Cd1 Hg2 S6 Zn3 in P1
functional: Stillinger-Weber (force field)
G_VRH: 25.13 GPa
polycrystalline Young's modulus (Hill): 67.38 GPa
ω_max(Γ) of the simulation cell: 449.6 1/cm
ΔE_mix vs. Cmc21 Cd2HgS3 and Cmc21 Zn2HgS3: 4.681 meV per atom
ν_H: 0.341
isotropic aggregate V_P: 4.309 km/s

Au3 Bi1 Mg4 in R-3m, point defect C_i^{0}, 32-atom cell, μ_i = μ_i(pure element)
functional: vdW-DF2
remark: doubtful: it includes the strain energy of another functional's geometry
energy of formation: 2.9 eV

ordered AgTe1.5S0.5 in Cc
functional: PBEsol
V/N: 24 Å^3/atom

ordered Ge0.75Si0.25C in P-6m2
functional: r2SCAN+rVV10
calculated largest spacing between adjacent energy levels near the Fermi level: 1.727 eV
calculated HOMO-LUMO gap: 1.727 eV

La2 Pd2 Rh1 Sn3 Y1 in Amm2, (010) surface plane, 13.1 Å thin film
functional: BEEF-vdW
calculated band-gap energy: 0.0 eV

Al1 Co2 Ni1 Pt2 in P4mm
functional: PET-OMat-S (machine-learned potential)
enthalpy of formation: -0.2 eV per atom

Pb4 Se5 Sn1 in C2/m, (110) surface plane, 8.1 Å thin film
functional: HSE06
avg. NN distance r_NN: 2.790 Å
separation of the film's two opposite outermost atomic planes: 7.186 Å
shortest interatomic distance: 2.666 Å

Mn2CoIn in F-43m, Ni substituting for Co, 1 in 8
functional: r2SCAN
remark: doubtful
lattice constant a: 6.207 Å
average bond length at the dopant site (8 nearest neighbors): 2.687 Å
ΔV/V (per-atom volumes): -0.056 %

Cr2 N5 Zr3 in C2/m, point defect V_Zr^{0} (site 2 of 2), 30-atom cell, μ_i = μ_i(pure element)
functional: SOGGA
remark: doubtful: it includes the strain energy of another functional's geometry
energy of formation: 3.6 eV

Pd3In in Pm-3m, Ta substituting for In, 1 in 8
functional: PBEsol
density of states within about 0.4 eV of the Fermi energy: 0.648 states/eV per atom

Sc6InGa in P4/mmm, Si substituting for Ga, 1 in 4
functional: r2SCAN+SOC
substitution energy E_sub: -0.1 eV

Ni7 Ti6 in R-3m, (10-11) surface plane, 12.1 Å thin film
functional: HSE06
electron work function: 3.9 eV

Ba1 Ca3 Pd1 in Pm-3m, point defect B_i^{0}, 40-site supercell
functional: vdW-DF-cx
density of states within about 0.4 eV of the Fermi energy: 0.888 states/eV per atom

Ag1 Ga1 S3 Zn1 in Cm, (010) surface plane, 7.6 Å thin film
functional: PBEsol
calculated lowest direct bandgap: 1.933 eV

Zr3TiNi4Ge4 in P-43m
functional: HSE06
G_VRH: 91.08 GPa
polycrystalline Young's modulus (Hill): 228.3 GPa
ΔE_mix vs. F-43m TiNiGe and F-43m ZrNiGe: 14.93 meV per atom
ν_H: 0.253
isotropic aggregate V_P: 6.164 km/s
shear sound speed (polycrystalline): 3.544 km/s

Ga1 P1 Rb1 in C2/m, point defect V_Ga^{0}, 36-site supercell
functional: r2SCAN
remark: doubtful
net spin magnetic moment per cell: 0.500 Bohr magnetons
highest spin moment of any atom: 0.120 Bohr magnetons

α-SnO, point defect Y_Sn, 1 out of 16
functional: PBEsol
remark: doubtful: it includes the strain energy of another functional's geometry
substitution energy E_sub: -3.5 eV

ordered Ge3.5Si3.5C in Cm, point defect V_Ge^{0} (site 3 of 7), 32-site supercell
functional: HSE06
calculated HOMO-LUMO gap: 0.000 eV

Hf2TaS3Te3, Bi substituting for Te (site 2 of 3) in a sheet, 1 in 9
functional: HSE06
remark: doubtful
electron work function: 4.5 eV

C1 N2 Ni1 in Cmcm, point defect P_N, 1 out of 16
functional: PBEsol
remark: doubtful
net spin magnetic moment per cell: 0.322 Bohr magnetons
highest spin moment of any atom: 1.161 Bohr magnetons

Ni3 Rh1, (100)-oriented slab, film thickness ca. 8 Å, {0001} surface in the underlying hexagonal setting, Co substitution at the outermost Ni positions
functional: HSE06
density of states within about 0.2 eV of the Fermi energy: 0.276 states/eV per atom
spin polarisation near the Fermi level: -14.20 %
highest spin moment of any atom: 2.328 Bohr magnetons

C3 N3 Ti4 V2 in P4mm, point defect Vac_V^{0} (next to 5 C and 1 N), 48-site supercell
functional: HSE06
density of states within about 0.4 eV of the Fermi energy: 0.284 states/eV per atom

Co1 Ti2 in I4/mcm, (100) surface plane, 5.8 Å thin film
functional: r2SCAN+rVV10
calculated band-gap energy: 0.0 eV
experiment: bulk Co1 Ti2 (Fd-3m): band gap = 0 eV (a metal, no gap)

Cr1 Rh2 in P-62m
functional: MACE-MPA-0 (machine-learned potential)
lowest ω_opt(Γ) (< 0 if imaginary): 85.62 1/cm

Co1 Cu4 Pt3 in C2
functional: HSE06
calculated band-gap energy: 0.0 eV

La4 Sc1 in I4/mmm, (101) surface plane, 3.6 Å thin film
functional: r2SCAN+SOC
electron work function: 2.9 eV

Au2 Ca2 Cu1 in Immm, (100) surface plane, 4.2 Å thin film
functional: PBEsol
remark: doubtful
density of states within about 0.2 eV of the Fermi energy: 0.437 states/eV per atom

Pd3 Ta1, (10-10)-oriented slab, ~14 Å thick ({10-10} of the parent hexagonal lattice), outermost Pd replaced by Au
functional: HSEsol
calculated band-gap energy: 0.0 eV

As2 Ba1 Ni1 Ti1 in I-4m2
functional: PET-OMat-S (machine-learned potential)
enthalpy of formation: -0.9 eV per atom

S1 Se1 Sn1 Zn1, point defect Br_Se in a sheet, 25% Br-doped
functional: r2SCAN
calculated largest spacing between adjacent energy levels near the Fermi level: 0.606 eV
calculated HOMO-LUMO gap: 0.313 eV

Cs2 H6 Si1 in P-3m1
functional: PBEsol
remark: without LO-TO splitting
ω_max(Γ): 1743 1/cm

I2 Mg1 in P3m1, atomically thin sheet, layer count 4
functional: HSE06+D3
avg. NN distance r_NN: 2.916 Å
geometric thickness (center to center of the outermost atoms): 24.66 Å
average layer-to-layer distance: 7.111 Å